Simulation summary

h-BN [P63/mmc] (-1% uniaxial strain along [11-20]) was studied in DFT (PBE) (remark: doubtful), where its harmonic mean of the directional hole effective masses equals 0.944 m0.
tungsten(IV) oxide [Fm3̄m, cubic] (6 GPa) was studied in DFT (r2SCAN), where its volume equals 9.7 A^3/atom. Experiment gives WO2 (P21/c) at ambient pressure a volume of 11.09 Å³/atom (diffraction).
Within PET-OMat-S (machine-learned potential), CuPt-type In₀.₅Ga₀.₅As (ε_biax = +1.2% in the (0001) plane) is found to have a volume of 27.3 A^3/atom.
Within PBEsol+U, VRuO₄ [Cmmm, orthorhombic] (ε_biax = +0.5% in the (001) plane) is found to have a volume of 10.1 A^3/atom.